MnPd$_3$ (No. 194) was studied in DFT-r2SCAN, where its shear modulus G equals 46 GPa and its Young's modulus (Y) equals 125 GPa.
Within DFT-r2SCAN, the Mg$_2$TiB$_6$(041) surface (No. 55) is found to have an E$_{vac}$ − E$_F$ of 4.02 eV.
NaMoO2 (P-1) (temperature: 300) was studied in Boltzmann equation in r2SCAN, where its r2SCAN BTE lattice thermal conductivity at 300 K, averaged over x, y and z equals 13.08 W/mK, its r2SCAN BTE phonon thermal conductivity κ$_{ph}$ in the direction of poorest heat conduction at 300 K equals 7.11 W/mK, its anisotropy factor κ$_{lat}$(max)/κ$_{lat}$(min) at T = 300 K from the BTE with the r2SCAN meta-GGA equals 2.47, its mean phonon Γ/ω at 300 K (r2SCAN BTE) equals 1.05 % and its coherence fraction κ$_C$/(κ$_P$ + κ$_C$) at 300 K from r2SCAN BTE calculations equals 2.68 %.
Mg$_2$HgZnSb$_4$ (No. 4) (temperature: 600, bands: hse06, carriers: electrons, doping: 19) was studied in strained cells' levels (r2SCAN, without spin-orbit coupling), where its conduction-band deformation potential equals 1.8 eV.
Within DFT-r2SCAN, Ta2MoFe (Fm-3m) is found to have a shear modulus G of 107 GPa and a Young's modulus (Y) of 276 GPa.
As measured, ZnS (phase not stated) has a formation enthalpy of -205.98 kJ/mol, or -1.0674 eV/atom (298.15 K). NaCl-type ZnS was studied in DFT-HSE06, where its formation enthalpy equals -0.65 eV atom⁻¹.
Mg$_3$As$_2$ (No. 137) was studied in r2SCAN+rVV10, where its incompressibility equals 55 GPa.
Within TASK, chalcopyrite MgGeAs$_2$ is found to have a calculated direct–fundamental bandgap difference (TASK) of 0.00 eV.
Within a fit to the RPA's screening (on r2SCAN's bands), Be$_5$GeAs$_2$Se$_4$ (No. 115) is found to have a range-separation parameter μ of 1.25 Å⁻¹.
Ba6Ga2N6HI (Pm) was studied in DFT-r2SCAN, where its ρ equals 4.94 g/cm3, its energy above the convex hull of competing phases equals 19 meV per atom and its E$_{coh}$ equals 3.97 eV atom⁻¹.
Within DFT-PBEsol, Be$_3$BN (No. 166) is found to have a ρ of 2.29 g/cm3, an energy above the convex hull of competing phases of 324 meV per atom and a N(E$_F$) of 0.06 per eV per atom.
DyBi$_2$O$_4$Cl (No. 123) was studied in DFT-HSE06 (remark: 4f levels left out), where its calculated band-gap energy equals 2.40 eV.
When Cu3Mo2O9 (Pna21) is measured, the volume is 13.74 Å³/atom (diffraction). Cu$_3$Mo$_2$O$_9$ (No. 2) was studied in r2SCAN+U, where its V/N equals 13.4 Å3/atom.
Within r2SCAN+U, W$_2$O$_5$ (No. 32) is found to have a magnetization M of 0.00 μ_B/atom.
Within r2SCAN+rVV10, the HfTi$_5$Te$_2$(112) surface (No. 115) is found to have an E$_{vac}$ − E$_F$ of 3.52 eV.
Ca$_9$N (No. 164) (spin-unpolarized) was studied in DFT-r2SCAN, where its V/N equals 36.4 Å3/atom.
V$_5$ReH$_3$ (No. 8) was studied in DFT-r2SCAN, where its magnetization M equals 0.00 μ_B/atom.
Within r2SCAN0, Rb$_2$PbF$_6$ (No. 164) (remark: without LO-TO splitting) is found to have a highest phonon wavenumber at q = 0 (without LO–TO splitting) of 549 cm⁻¹.
the TiWIr$_2$Pt$_2$Zn$_2$(102) surface (No. 115) was studied in DFT-r2SCAN, where its surface energy σ equals 2.24 J/m².
BeSnAs$_2$ (No. 122) (temperature: 300) was studied in Boltzmann equation in PET-MAD, on a structure that the potential relaxed and DFT didn't, where its mean phonon thermal conductivity κ$_{ph}$ at 300 K from the Peierls-Boltzmann equation with a learned interatomic potential equals 25.39 W/mK, its κ$_{ph}$ at 300 K along the most thermally conductive direction, from the BTE using a machine learning potential (MLP) equals 26.07 W/mK, its smallest principal value of the MLIP-based BTE lattice thermal conductivity tensor at 300 K equals 24.01 W/mK, its anisotropy factor κ$_{lat}$(max)/κ$_{lat}$(min) at T = 300 K from the BTE with MLIP force constants equals 1.09, its orientation-averaged phonon thermal conductivity at 300 K excluding phonon-isotope scattering (BTE with MLIP force constants) equals 26.97 W/mK and its average phonon linewidth-to-frequency ratio at 300 K from the Boltzmann transport equation with a machine-learned interatomic potential equals 0.29 %.
HBO$_2$ (No. 4) was studied in DFT-r2SCAN, where its shear modulus G equals 81 GPa and its Young's modulus (Y) equals 182 GPa.
Within DFT-r2SCAN, LiCu2GaS4 (I-4) is found to have a V/N of 18.6 Å3/atom.
BiSbF6 (Pmn21) was studied in DFT-r2SCAN, where its V/N equals 14.9 Å3/atom.
Within DFT-r2SCAN, CrHf$_2$Ge$_2$TaN$_8$ (No. 17) is found to have a formation enthalpy of -0.97 eV atom⁻¹.
Bi$_2$O$_2$(C$_2$O$_4$) (No. 121) was studied in DFT-HSE06, where its calculated minimum direct band gap equals 3.68 eV.
marcasite-type OsTe$_2$ was studied in DFT-r2SCAN, where its magnetization M equals 0.00 μ_B/atom.
Within r2SCAN+D4, Bi2GeS4 (R-3m) is found to have a V/N of 24.6 Å3/atom.
the CaCo$_2$Ni$_2$(110) surface (No. 139) was studied in DFT-r2SCAN, where its E$_{vac}$ − E$_F$ equals 3.88 eV.
the Cu$_2$B$_2$Se$_3$S(210) surface (No. 31) was studied in DFT-r2SCAN, where its ionisation energy equals 5.17 eV.
Within DFT-r2SCAN, Ta$_2$NbRh (No. 225) is found to have a shear modulus G of 98 GPa and a Young's modulus (Y) of 257 GPa.
Rb$_2$PbZnS$_4$ (No. 121) was studied in DFT-r2SCAN, where its V/N equals 27.1 Å3/atom.
the rutile CrO$_2$(110) surface (No. 136) was studied in DFT-r2SCAN, where its E$_{vac}$ − E$_F$ equals 6.18 eV.